Calculations on MgV$_{2}$O$_{6}$ (magnesium vanadium oxide) (C2/m, No. 12) (under biaxial strain of -2.4% in the (010) plane) with HSE06 yield a lattice parameter a of 9.720 Å, a lattice parameter b of 3.528 Å, a lattice parameter c of 6.766 Å, a volumetric mass density of 3.215 g cm⁻³, an average nearest-neighbor distance of 1.717 Å and a minimum distance from V to its nearest neighbors of 1.608 Å. When MgV2O6 (monoclinic brannerite-type, C2/m) is measured, a = 9.296, b = 3.5, c = 6.741 Å (powder XRD, on the paper's own axes).

Calculations on CS14 (R-3m) with HSE06+D3 yield a lattice parameter a of 11.05 Å, a lattice parameter c of 11.88 Å, a volumetric mass density of 1.829 g cm⁻³, an average nearest-neighbor distance of 1.939 Å, a minimum distance from S to its nearest neighbors of 1.542 Å and a maximum distance from S to its first-shell neighbors of 2.038 Å. Experimentally, CS14 (R-3m) has a = 10.668, c = 11.551 Å (diffraction).

With r²SCAN, we obtain for MgCd$_{3}$STe$_{3}$ (Pm, No. 6) a lattice parameter a of 7.764 Å, a lattice parameter b of 4.504 Å, a lattice parameter c of 7.772 Å, a volumetric mass density of 5.021 g cm⁻³, an average nearest-neighbor distance of 2.672 Å and a lattice angle β of the conventional cell of 109.1 deg.

Calculations on MgZrN$_{2}$ (magnesium zirconium nitride) (R$\bar{3}$m, No. 166) (under biaxial strain of -1% in the (0001) plane) with r²SCAN yield a lattice parameter a of 3.180 Å, a lattice parameter c of 15.42 Å, a volumetric mass density of 5.293 g cm⁻³, an average nearest-neighbor distance of 2.227 Å, a minimum distance from Mg to its nearest neighbors of 2.271 Å and a maximum distance from Mg to its first-shell neighbors of 2.271 Å.